Compound & Symmetry & Case & measured & Method & Remark & Result \\
\hline
FeNiPt2 & P4/mmm & - & - & LDA & doubtful: it includes the strain energy of another functional's geometry & E_f -0.12 eV atom⁻¹ \\
MgS3Sr2 & P-3m1 & - & - & HSE06 & - & volume per atom 23.9 Å^3/atom \\
Al2InNSb2 & P3m1 & keeping the InAl2NAs2 lattice & - & r²SCAN & - & average distance from each atom to its closest neighbor 2.254 Å; mean distance between the antimony site and the 4 closest atoms 2.529 Å \\
4H-GaSe & - & - & volume 24.41 Å³/atom (diffraction) & PET-OMat-S+D3(BJ) (machine-learned potential) & - & volume per atom 24.5 Å^3/atom \\
HgMgP4Pb2 & I-4 & - & - & r²SCAN & - & calculated bandgap 0.00 eV \\
Ti3FeTe6 & R-3 & - & - & PET-OMat-S (machine-learned potential) & without LO-TO splitting & highest phonon wavenumber at q = 0 (without LO–TO splitting) 250 cm-1 \\
N2Ni3 & R-3c & - & - & r²SCAN & - & lowest Γ-point phonon frequency excluding acoustic modes (imaginary reported as negative) -125.9 cm-1 \\
C28H12F4N4O2S2 & P-1 & - & - & rVV10 & doubtful: two programs disagree under rVV10 & direction-averaged hole mass mh (harmonic mean) 1.375 m₀ \\
CaAlGe & P-6m2 & on the lattice of BaAlGe & - & PET-OMAD-S (machine-learned potential) & without LO-TO splitting & highest phonon wavenumber at q = 0 (without LO–TO splitting) 334 cm-1 \\
LuFeSi & Pnma & - & - & r²SCAN & - & volume per atom 15.5 Å^3/atom \\
ilmenite-type O3TiZn & - & +2% (0001) biaxial strain & - & PBEsol & doubtful & direction-averaged hole mass mh (harmonic mean) 1.519 m₀ \\
La2Ni2O7 & Fd-3m & - & - & HSE06 & - & calculated min. direct gap 1.397 eV \\
MnAg2 & C2/m & +1.5% biaxial strain in the (010) plane & - & PBEsol+DMFT & - & largest persistent d-electron local moment in the paramagnet 3.792 μB; largest instantaneous d-shell magnetic moment 3.873 μB \\
Br2La2Sn & P-3m1 & - & - & HSE06+D3(BJ) & - & calculated min. direct gap 0.725 eV; direction-averaged hole mass mh (harmonic mean) 0.531 m₀ \\
Ta2Cr2AlC3 & P63/mmc & +1% biaxial strain in the (0001) plane, other dimensions held & - & PBEsol & - & magnetic moment per atom 0.25 μB/atom \\
La3SnN2 & I4/mmm & at 2 GPa & - & AM05 & - & volume per atom 23.7 Å^3/atom \\